First-principles data

Zn₄S₂SeTe [Pm], -0.8% biaxial strain in the (001) plane
functional: Stillinger-Weber (force field)
volume: 22.7 Å³/atom

Rb [I4₁/amd]
functional: vdW-DF
volume: 76.0 Å³/atom
experimental value: Rb (Im-3m): volume 88.14 Å³/atom (77 K, diffraction)

PdAgZnGa [F-43m]
functional: DFT-HSE06
formation energy: -0.38 eV/atom

Mn₄Fe [I4/m]
functional: PBEsol+DMFT
largest lasting moment of a d shell in the paramagnet: 1.371 μB
largest instantaneous moment of a d shell: 2.403 μB
mass enhancement of the quasiparticles: 3.080

ScPdAs₂ [P4/nmm]
functional: HISS
calculated band gap: 0.00 eV

N-Nb₂O₅
functional: DFT-HSE06
calculated band gap: 3.20 eV
experimental value: Nb2O5 (U3O8 type): band gap 3.3 eV

PdPb₄ [Ccce]
functional: LDA (VWN)
remark: doubtful
density of states within about 0.2 eV of the Fermi level: 0.397 states/eV per atom

GaCoF₆ [R3̄]
functional: PET-OMat-S (machine-learned potential)
bulk modulus: 34 GPa

Li4H16As3PC4O12 [P1]
functional: r2SCAN+D4
remark: doubtful: the cell isn't fully relaxed
volume: 10.3 Å³/atom

NbW2Mo3Co7 [R3m], -3.6% biaxial strain in the (0001) plane
functional: mBEEF
density of states within about 0.4 eV of the Fermi level: 1.087 states/eV per atom
spin polarisation near the Fermi level: -17.57 %
largest spin moment on one atom: 1.529 μB

LuFeNO [P4/mmm]
functional: DFT-HSE06
bulk modulus: 173 GPa

α-SrAl₂O₄
functional: DFT-r2SCAN
volume: 13.7 Å³/atom
experimental value: volume 13.71 Å³/atom (diffraction)

BaBi₂S₄ [Cmcm]
functional: DFT-r2SCAN
density: 5.881 g/cm³
mean distance to the nearest neighbour: 2.816 Å
lattice constant a: 4.117 Å
lattice constant b: 13.51 Å
lattice constant c: 13.88 Å
mean distance from the Ba site to its 6 nearest neighbours: 3.183 Å

Zn₂SnGeN₄ [Pmn2₁], +0.75% biaxial strain in the (010) plane
functional: DFT-HSE06
lattice constant a: 6.532 Å
lattice constant b: 5.689 Å
lattice constant c: 5.373 Å
density: 6.289 g/cm³
mean distance to the nearest neighbour: 1.934 Å
shortest distance from Zn to its first shell of neighbours: 2.040 Å

Cs₄Pb₂Cl₄IBr₃ [Amm2]
functional: DFT-HSE06
calculated band gap: 3.30 eV

BSiSbN4 [R3]
functional: DFT-r2SCAN
volume: 14.6 Å³/atom

Li₂RhO₃ [Immm]
functional: RPA@r2SCAN
formation energy: -1.50 eV/atom

Sc₃Ni₂Cu [P3̄m1]
functional: MACE-MPA-0 (machine-learned potential)
bulk modulus: 98 GPa

Ag3Ga2FeSeS5 [P1]
functional: PET-OMat-S (machine-learned potential)
shear modulus (Hill average): 19.00 GPa
Young's modulus (Hill average): 51.47 GPa
Poisson's ratio (Hill average): 0.354
longitudinal speed of sound in a polycrystal: 4.236 km/s
transverse speed of sound in a polycrystal: 2.013 km/s
elastic Debye temperature: 239.3 K

Ti₂Ag [I4/mmm]
functional: DFT-PBEsol
volume: 16.6 Å³/atom

CdGeZn₂O₄ [P2/m]
functional: MACE-MPA-0 (machine-learned potential)
formation energy: -1.16 eV/atom

Cu₂SiSe₃ [Cm]
functional: WC
calculated band gap: 0.00 eV

SiSeO [P3₁]
functional: DFT-PBEsol
volume: 19.3 Å³/atom

MgCdTe₂ [P1], Cm order with 58% unlike pairs
functional: DFT-r2SCAN
energy relative to the Pmc21 order: -0.052 meV/atom

PbSrPBr [R3m]
functional: DFT-HSE06
calculated band gap: 1.93 eV

Ga₃Al₅PAs₇ [R3m], at 1.5 GPa
functional: DFT-r2SCAN
volume: 22.1 Å³/atom

W₂RuCu [P4/mmm]
functional: DFT (LDA)
formation energy: 0.19 eV/atom

Ge3Bi2Te6 [R3m], at 2 GPa
functional: rVV10
volume: 30.7 Å³/atom
experimental value: Ge3Bi2Te6 (R3m) at ambient pressure: volume 28.37 Å³/atom (diffraction)

In₄Ga₂AlAs₇ [C2]
functional: DFT-r2SCAN
volume: 25.9 Å³/atom

Ba2PtCu [P21/m]
functional: DFT-r2SCAN
density: 7.179 g/cm³
mean distance to the nearest neighbour: 2.926 Å
lattice constant a: 6.438 Å
lattice constant b: 4.530 Å
lattice constant c: 9.043 Å
β of the conventional cell: 110.7 °

C₅H₁₀F₆N₂O₄Se₂ [P2₁/c]
functional: rVV10
mean distance from the Se site to its 3 nearest neighbours: 1.705 Å

Ta₂SnO₆ [C2/c]
functional: DFT-r2SCAN
calculated smallest direct gap: 2.467 eV